With LAK, we obtain for Pb2MgSe3 (#71) a calculated lowest direct band-gap energy E_dir of 1.839 eV.

Calculations on Cu2GeS2Te (#44) with rVV10 (remark: doubtful: the gap is so narrow that the bands may be crossed or inverted) yield a calculated lowest direct band-gap energy E_dir of 0.152 eV.

Calculations on SrLaAgSe3 (C2/m) with HSEsol yield a calculated lowest direct band-gap energy E_dir of 1.682 eV.

Calculations on In2Ga2Al3Sb7 (#160) with TASK yield a calculated lowest direct band-gap energy E_dir of 0.559 eV.

Calculations on C4H10N2O4 (#56) (biaxially strained by +2% in the (010) plane) with r2SCAN+D3(BJ) yield a calculated lowest direct band-gap energy E_dir of 5.662 eV.

With SCAN, we obtain for Cd2Zr3O8 (#12) a calculated lowest direct band-gap energy E_dir of 3.808 eV.

With r²SCAN, we obtain for ε-FeSi a calculated lowest direct band-gap energy E_dir of 0.333 eV. As measured, FeSi (P213) has a smallest direct gap of 0.08 eV (single crystal, 4.2 K, infrared reflectivity and THz spectroscopy).

Calculations on CsRbNaAs (#186) (pressure: 1 GPa) with r²SCAN yield a calculated lowest direct band-gap energy E_dir of 0.730 eV.

With HSE, we obtain for Sr2OSe (P4/nmm) a calculated lowest direct band-gap energy E_dir of 3.472 eV.

Calculations on Ac2HfN2S2 (#139) (under uniaxial strain of +3% in the [001] direction) with HSE yield a calculated lowest direct band-gap energy E_dir of 2.025 eV, a directionally averaged hole effective mass (harmonic mean) of 0.377 m₀, an energy relative to the unstrained structure of 7.052 meV/atom and an axial stress under uniaxial loading (tensile positive) of 3.533 GPa.

With HSE, we obtain for InGaS3 (P61) (-4.5% uniaxial strain along [0001], other dimensions held) a calculated lowest direct band-gap energy E_dir of 3.356 eV, an energy relative to the unstrained structure of 11.13 meV/atom and an axial stress under uniaxial loading (tensile positive) of -3.210 GPa. When unstrained InGaS3 (P61) is measured, the band gap is 2.73 eV (imaging spectroscopic ellipsometry).

With HSE06+D3, we obtain for COSe (#160) (same cell size and shape as COS) a calculated lowest direct band-gap energy E_dir of 5.292 eV, a directionally averaged hole effective mass (harmonic mean) of 2.285 m₀, a shear modulus (VRH average) of 4.38 GPa, an E_VRH of 11.26 GPa, an elastic stiffness coefficient c11 of 12.16 GPa and an elastic stiffness coefficient c12 of 5.19 GPa.

With GGA-PBEsol, we obtain for AlPS2Se2 (#1) a calculated lowest direct band-gap energy E_dir of 1.935 eV.

Calculations on rock-salt ZnO (Fm-3m) (-0.5% uniaxial strain along [111]) with HSE yield a calculated lowest direct band-gap energy E_dir of 3.901 eV, an energy relative to the unstrained structure of 0.167 meV/atom and an axial stress under uniaxial loading (tensile positive) of -1.268 GPa. Experimentally, unstrained ZnO (wurtzite, P63mc) has a band gap of 3.37 eV.

With revM11, we obtain for Ag2HfSe3 (Cmc21) a calculated lowest direct band-gap energy E_dir of 5.820 eV.

Calculations on BaSn2Te3 (#164) with GLLB-SC yield a calculated lowest direct band-gap energy E_dir of 1.138 eV.

With LC-ωPBE, we obtain for Be3HgS4 (P-43m) a calculated lowest direct band-gap energy E_dir of 8.502 eV.

Calculations on In4Ga2Se5S (#156) with B3PW91 yield a calculated lowest direct band-gap energy E_dir of 1.539 eV.

With HSE, we obtain for Bi2O2Se (#139) ([001], [100] shear strain component = +2.25%) a calculated lowest direct band-gap energy E_dir of 2.175 eV, an energy relative to the unstrained structure of 0.330 meV/atom and a τ of 0.267 GPa.

Calculations on Mg2Cd3ZnS6 (P2/m) (-3% uniaxial strain along [001], other dimensions held) with r²SCAN (remark: doubtful: the cell's symmetry or starting geometry may have kept it from a lower structure) yield a calculated lowest direct band-gap energy E_dir of 1.388 eV.

With TASK, we obtain for ordered Mg0.4Zn0.6S0.4Te0.6 (#160) (under uniaxial strain of -3% in the [1-100] direction, other dimensions fixed) a calculated lowest direct band-gap energy E_dir of 1.927 eV.

Calculations on W2Mo2SeTe7 (Cm) (+2% biaxial strain in the (100) plane) with r2SCAN+rVV10 yield a calculated lowest direct band-gap energy E_dir of 0.797 eV.

Calculations on MgBi2O6 (#65) with HSE12 yield a calculated lowest direct band-gap energy E_dir of 0.676 eV. In experiments on MgBi2O6 (P42/mnm), the optical gap is 1.8 eV (at an unstated temperature, on a degenerate n-type polycrystal).

Calculations on C8H12S4 (P-1) (at 1.5 GPa) with mBEEF yield a calculated lowest direct band-gap energy E_dir of 1.771 eV.